DFT results

- K2RhF4 [I4/mmm]: r2SCAN average volume per atom 16.8 Å³ per atom
- intermetallic HfNi₆Be₆ [C2/m]: r2SCAN average volume per atom 10.0 Å³ per atom
- Tl₂Ni₃F₈ (thallium nickel fluoride) [R-3m]: r2SCAN+rVV10 average volume per atom 15.6 Å³ per atom
- Li₂MgGe (lithium magnesium germanide) [Fm-3m]: r2SCAN average volume per atom 15.6 Å³ per atom
- HfTa2W2C5 [P3m1]: r2SCAN average volume per atom 11.0 Å³ per atom
- Cs₂Na(BF₄)F₂ [Amm2]: r2SCAN average volume per atom 17.3 Å³ per atom
- Cs₂HgCdCl₆ (cesium mercury cadmium chloride) [Fm-3m]: r2SCAN+rVV10 average volume per atom 28.9 Å³ per atom
- In₃AlAs₂P₂ [Pmc2₁]: r2SCAN+rVV10 average volume per atom 25.3 Å³ per atom
- NaTe₃ (sodium telluride) [P-3c1]: r2SCAN average volume per atom 33.1 Å³ per atom
- Zn3AsI3 [Pm]: r2SCAN average volume per atom 31.2 Å³ per atom
- Hg₂NiWO₆ (mercury nickel tungsten oxide) [Imm2]: r2SCAN average volume per atom 13.1 Å³ per atom
- AcPoCl [Pnma]: r2SCAN+rVV10 average volume per atom 32.0 Å³ per atom
- BaAg₂SnSe₄ (barium silver tin selenide) [I222]: PBEsol average volume per atom 27.2 Å³ per atom [observed: volume = 27.81 Å³/atom (298 K, diffraction)]
- TlAuCl₂ (thallium gold chloride) [I4/mcm]: r2SCAN average volume per atom 28.4 Å³ per atom
- BaAu7As [Pmmn]: r2SCAN average volume per atom 21.0 Å³ per atom
- Zr2Te3Cl4 [Cm]: r2SCAN+D4 average volume per atom 28.8 Å³ per atom
- Ti₂ON₂ [C2/c]: HSE06 average volume per atom 10.2 Å³ per atom
- Mn2OSe [P-4m2]: r2SCAN average volume per atom 17.1 Å³ per atom
- Na₂CrMoS₄ (sodium chromium molybdenum sulfide) [P2/c]: r2SCAN average volume per atom 18.2 Å³ per atom
- MgNiMnF₆ (magnesium nickel manganese fluoride) [C2/m]: PBE average volume per atom 12.1 Å³ per atom
- Na₂NiTiO₄ (sodium nickel titanium oxide) [P2/c]: r2SCAN average volume per atom 10.4 Å³ per atom
- LaRhN (lanthanum rhodium nitride) [P4/mmm]: r2SCAN average volume per atom 18.0 Å³ per atom
- Hf7Sn3O20 [Pc]: r2SCANh average volume per atom 11.6 Å³ per atom
- NiTa₂Se₇ (nickel tantalum selenide) [C2/m]: r2SCAN average volume per atom 22.8 Å³ per atom
- CoFe₂V₃O₈ (cobalt iron vanadium oxide) [R-3m]: r2SCAN average volume per atom 10.4 Å³ per atom
- CdInGaTe4 [I-4]: HSE06 average volume per atom 35.1 Å³ per atom
- MgMoO₄ (magnesium molybdenum oxide) [P6₄22]: PBE average volume per atom 21.7 Å³ per atom [observed: MgMoO4 (C2/m): volume = 13.23 Å³/atom (293 K, diffraction)]
- K₂NaIF₂ [Pnma]: r2SCAN average volume per atom 23.7 Å³ per atom
- Cs₂AgAlF₆ (cesium silver aluminum fluoride) [Fm-3m]: r2SCAN0 average volume per atom 16.2 Å³ per atom
- high-temperature Li₃InBr₆: optB86b-vdW average volume per atom 25.1 Å³ per atom
- Cs₂AgCrI₆ (cesium silver chromium iodide) [P-3m1]: r2SCAN+rVV10 average volume per atom 38.9 Å³ per atom
- Pb₃O₂(TeO₃) [Cmc2₁]: PBE average volume per atom 23.9 Å³ per atom